Computed values

Q: What does hybrid DFT (HSE06) give for brucite Mg(OH)2 (P-3m1)?
A: The computed E_gap is 6.22 eV.

Q: What does DFT (r2SCAN) give for hexagonal BRh?
A: The computed E_gap is 0.00 eV.

Task: estimate the hybrid DFT (HSE06) result for AsHgS4Sb (P1).
Answer: computed E_gap 1.83 eV

Task: estimate the hybrid DFT (HSE06) result for INZr (P42/nmc).
Answer: computed E_gap 2.22 eV

Task: estimate the hybrid DFT (HSE06) result for cesium gallium oxide (CsGaO2) (Pbca).
Answer: computed E_gap 4.99 eV

Task: estimate the DFT (PBEsol) result for rhodium cadmium antimonide (RhCdSb) (F-43m).
Answer: computed E_gap 0.00 eV

Q: What does DFT (r2SCAN) give for scandium molybdenum carbide (Sc2Mo2C3) (C2/m)?
A: The computed E_gap is 0.00 eV.

Task: estimate the hybrid DFT (HSE06) result for sodium oxide (Na2O2) (P63/mmc).
Answer: computed E_gap 3.90 eV

Task: estimate the hybrid DFT (HSE06) result for indium titanium tantalum oxide (InTiTaO6) (P21/c).
Answer: computed E_gap 5.05 eV

Task: estimate the hybrid DFT (HSE06) result for cesium nickel iodide (Cs2NiI4) (P4/mmm).
Answer: computed E_gap 2.00 eV

Task: estimate the hybrid DFT (HSE06) result for LuCuSe2 (P3m1).
Answer: computed E_gap 2.08 eV

When WMoC2 (P-6m2) is measured, the band gap is 0 eV (hexagonal, a metal, no gap).
Q: What does DFT (r2SCAN) give for WMoC2 (P-6m2)?
A: The computed E_gap is 0.00 eV.

Task: estimate the DD-r2SCANH result for CaFH (Pnma).
Answer: computed E_gap 7.43 eV

Task: estimate the hybrid DFT (HSE06) result for cesium fluoride (CsF5) (I4/mmm).
Answer: computed E_gap 2.82 eV

Task: estimate the hybrid DFT (HSE06) result for bismuth gallium telluride (BiGa2Te2) (P-3m1).
Answer: computed E_gap 0.00 eV

Measurements on Nb5Ge3 (I4/mcm) find a band gap of 0 eV (a metal, no gap).
Q: What does DFT (r2SCAN) give for niobium germanide (Nb5Ge3) (I4/mcm)?
A: The computed E_gap is 0.00 eV.

Q: What does hybrid DFT (HSE06) give for rubidium lithium zirconium telluride (Rb2Li2ZrTe4) (P42/mcm)?
A: The computed E_gap is 2.26 eV.

Task: estimate the DFT (r2SCAN) result for AsIrTe (Pmn21).
Answer: computed E_gap 0.21 eV

Q: What does DFT (r2SCAN) give for the Ir-Co-Al compound Ir2CoAl (Fm-3m)?
A: The computed E_gap is 0.00 eV.

Task: estimate the evGW0 result for lithium magnesium tin telluride (Li2MgSnTe4) (I-42m).
Answer: computed E_gap 2.48 eV

Q: What does DFT (r2SCAN) give for the Ca-Zn-Ga compound CaZn3Ga2 (P6/mmm)?
A: The computed E_gap is 0.00 eV.

Task: estimate the r2SCAN+rVV10 result for Ba4KOSb3 (I4/mcm).
Answer: computed E_gap 1.30 eV

Q: What does hybrid DFT (HSE06) give for GeOSr3 (Pnma)?
A: The computed E_gap is 0.78 eV.

Measurements on Ba2ZrTiO6 (alloy, Pm-3m) find a band gap of 3.3 eV (diffuse reflectance).
Task: estimate the hybrid DFT (HSE06) result for barium zirconium titanium oxide (Ba2ZrTiO6) (P4mm).
Answer: computed E_gap 3.98 eV

Task: estimate the hybrid DFT (HSE06) result for F2OScTl (P4/mmm).
Answer: computed E_gap 3.09 eV

Q: What does hybrid DFT (HSE06) give for MoSeTe (P-6m2)?
A: The computed E_gap is 0.90 eV.

Task: estimate the r2SCAN+rVV10 result for Tl2Sn2Te3 (C2/m).
Answer: computed E_gap 0.34 eV

Task: estimate the hybrid DFT (HSE06) result for BiI2Cl (Immm).
Answer: computed E_gap 2.17 eV

Task: estimate the DFT (r2SCAN) result for the Sr-Ca-Al compound Sr2CaAl3 (R-3m).
Answer: computed E_gap 0.00 eV

Task: estimate the r2SCAN+rVV10 result for Br2CdSb2 (R-3m).
Answer: computed E_gap 0.98 eV

Task: estimate the hybrid DFT (HSE06) result for I2O4RbSb3 (P1).
Answer: computed E_gap 3.28 eV

Q: What does hybrid DFT (HSE06) give for C3Ca3Cl2 (Cmcm)?
A: The computed E_gap is 2.00 eV.